alpha-MgH2 (P42/mnm): theory against experiment

### Density
| source | value | notes |
|---|---|---|
| DFT (LDA) | 1.498 g/cm³ | calculated |
| r²SCANh | 1.46 g/cm³ | calculated |
| DFT-HSE06 | 1.45 g/cm³ | calculated |
| DFT-PBE | 1.43 g/cm³ | calculated |
| r²SCAN+rVV10 | 1.46 g/cm³ | calculated |
| DFT-PBEsol | 1.456 g/cm³ | calculated |
| DFT-r2SCAN | 1.45 g/cm³ | calculated |
| lab | 1.45 g/cm³ | tetragonal, 298 K |
| lab | 1.4 g/cm³ | - |
| lab | 1.44 g/cm³ | - |
| lab | 1.38 g/cm³ | - |

### Lattice constant c
| source | value | notes |
|---|---|---|
| SCAN | 2.983 Å | calculated |
| r²SCAN+D4 | 2.99 Å | calculated |
| revPBE+D3 | 2.985 Å | calculated |
| DFT (LDA) | 2.973 Å | calculated |
| PBE0 | 2.999 Å | calculated |
| OFR2 | 2.973 Å | calculated |
| DFT-PBE | 3.008 Å | calculated |
| HSEsol | 2.993 Å | calculated |
| revPBE | 3.034 Å | calculated |
| optB86b-vdW | 3.008 Å | calculated |
| PBE+D3 | 2.988 Å | calculated |
| DFT-r2SCAN | 2.99 Å | calculated |
| optB88-vdW | 2.995 Å | calculated |
| DFT-HSE06 | 2.997 Å | calculated |
| lab | 3.021 Å | rutile, powder, synchrotron XRD |
| lab | 3.012 Å | α, rutile type |
| lab | 3.025 Å | β, rutile type |
| lab | 3.021 Å | rutile, 298 K |

### Lattice constant a
| source | value | notes |
|---|---|---|
| DFT-r2SCAN | 4.478 Å | calculated |
| SCAN | 4.468 Å | calculated |
| revPBE | 4.561 Å | calculated |
| r²SCAN+D4 | 4.464 Å | calculated |
| vdW-DF-cx | 4.51 Å | calculated |
| DFT-HSE06 | 4.488 Å | calculated |
| revTPSS | 4.459 Å | calculated |
| BLYP | 4.552 Å | calculated |
| vdW-DF2 | 4.544 Å | calculated |
| vdW-DF3-opt2 | 4.496 Å | calculated |
| DFT-PBE | 4.508 Å | calculated |
| DFT (LDA) | 4.427 Å | calculated |
| PBE0 | 4.487 Å | calculated |
| DFT-PBEsol | 4.472 Å | calculated |
| lab | 4.501 Å | α, rutile |
| lab | 4.503 Å | α, rutile type |
| lab | 4.518 Å | rutile, powder, synchrotron XRD |
| lab | 4.518 Å | 300 K, synchrotron powder XRD |